r2SCAN run on PdS in P42/mmc finished: volume per atom = 19 A^3/atom [measured: PdS (P42/m): volume 17.08 Å³/atom (diffraction)]
HSE03 run on Al2 Ga1 In1 N4 in I4̄2m, ε_biax = +2.4% in the (001) plane finished: computed lowest direct band-gap energy E_dir = 2.842 eV
MACE-MPA-0 (machine-learned potential) run on Ag1 Al1 Se1 Te1 in Cc finished: G_VRH = 15.15 GPa, E_VRH = 40.67 GPa, Poisson's ratio ν_H in the Hill approximation = 0.342, isotropic aggregate V_P = 3.555 km s⁻¹, transverse wave speed c_T in a polycrystalline solid = 1.742 km s⁻¹, Debye characteristic temperature from elastic data = 191.0 K
PBEsol run on Cs3 H1 I1 Rb1 Te1 in I4mm finished: direction-averaged hole mass m_h (harmonic mean) = 2.292 m_0, G_VRH = 5.15 GPa, E_VRH = 13.36 GPa, single-crystal elastic constant C11 = 17.97 GPa, single-crystal elastic constant C12 = 3.98 GPa, single-crystal elastic constant C13 = 8.69 GPa
HSE06 run on ZrTiVN3 in P312 finished: computed bandgap = 0.0 eV
PBEsol run on Al1 As2 Ga2 P1 in I4̄m2 finished: E_form = -0.4 eV/atom
LDA run on Al3 V1 Zr2 in R3̄m, under uniaxial strain of -2.4% in the [0001] direction finished: net spin moment = 0.0 Bohr magnetons per atom
r²SCAN+D3(BJ)-ATM run on mercuric molybdate (HgMoO₄) in C2/c finished: computed lowest direct band-gap energy E_dir = 2.803 eV
PBEsol run on ScHgGaAl in Pmmm finished: volume per atom = 18 A^3/atom
DD-r²SCANH run on Ca1 O2 Zn1 in R3̄m finished: computed lowest direct band-gap energy E_dir = 5.540 eV
r2SCAN run on In3 Pd2 in P3̄m1, uniaxial ε_[0001] = +2.4%, ε_⊥ = 0 (remark: doubtful: the k-mesh, or the interpolation on it, may be too coarse) finished: shortest In–neighbor distance in the first coordination shell = 2.765 Å
SevenNet-0 (machine-learned potential) run on Bi1 Li2 Nb1 O6 in R3̄ finished: E_form = -1.8 eV/atom
r2SCAN run on Ga1 Ge1 Si2 in R3m finished: E_form = 0.4 eV/atom
MS-PBEl run on Al2 Co3 W1 in P4/mmm finished: E_form = -0.4 eV/atom
PBEsol run on In4 Ni1 Pd1 in P4/mmm finished: E_form = -0.3 eV/atom
r2SCAN run on O1 S3 Si2 in C2 finished: mass per unit volume = 2.265 g/cm³, ⟨d_NN⟩ = 1.880 Å, a = 9.656 Å, length of lattice vector b = 5.659 Å, c-axis length = 5.221 Å, conventional unit-cell parameter β = 120.1 degrees
MS1 run on Mg2 Nb2 S7 in C2/m finished: computed bandgap = 0.9 eV
HSE06 run on hexagonal indium mononitride, strained +1.5% in shear between [11̄00] and [0001] finished: computed bandgap = 0.7 eV [measured: unstrained InN (P63mc): band gap 0.67 eV]
r2SCAN run on Bi3 Sb1 Y4 in Cmmm (remark: without LO-TO splitting) finished: highest phonon wavenumber at q = 0 (without LO–TO splitting) = 175 cm^-1
r2SCAN run on As5 B2 Ga2 In1 in R3m, at 1.5 GPa (remark: without LO-TO splitting) finished: highest phonon wavenumber at q = 0 (without LO–TO splitting) = 632 cm^-1
HSE06 run on Mg2Rh in C2/c finished: frequency of the lowest Γ-point optical mode (negative values denote imaginary frequencies) = 74.31 cm^-1
r2SCAN run on Cs1 H4 N2 Rb1 in Pm (remark: without LO-TO splitting) finished: highest phonon wavenumber at q = 0 (without LO–TO splitting) = 3442 cm^-1
HSE03 run on Au1 Ca1 Mn1 Si2 in I4̄m2 finished: bulk modulus B = 85 GPa
PBEsol run on Cd1 Cs1 K1 O2 in C2/m (remark: doubtful) finished: direction-averaged hole mass m_h (harmonic mean) = 2.034 m_0
BEEF-vdW run on O2 Rb1 Sc1 in P6₃/mmc, at 4.5 GPa finished: volume per atom = 15 A^3/atom [measured: O2 Rb1 Sc1 (P63/mmc) at ambient pressure: volume 14.63 Å³/atom (diffraction)]
PBEsol run on Au4Al3 in I4/mmm finished: bulk modulus B = 136 GPa
LDA+SOC run on As1 In2 Li1 Te2 in I4̄m2 finished: direction-averaged hole mass m_h (harmonic mean) = 0.120 m_0, G_VRH = 14.43 GPa, E_VRH = 38.29 GPa, single-crystal elastic constant C11 = 70.58 GPa, single-crystal elastic constant C12 = 17.64 GPa
r2SCAN run on As1 Be4 Na4 P3 in I4mm, at 3 GPa finished: ΔV/V_0 = -4.955 %
mBEEF run on Hg2 Mg3 S4 Se1 in R3m finished: computed lowest direct band-gap energy E_dir = 0.649 eV
PBEsol run on Al4 Co1 Cu1 Ir2 in C222 finished: E_form = -0.6 eV/atom
PBEsol run on SrCoO6Cl in P312 (remark: doubtful) finished: low-frequency dielectric constant = 13
HSE12s run on N2 Nb1 V1 in Imm2, under uniaxial strain of -1.2% in the [001] direction finished: computed bandgap = 0.0 eV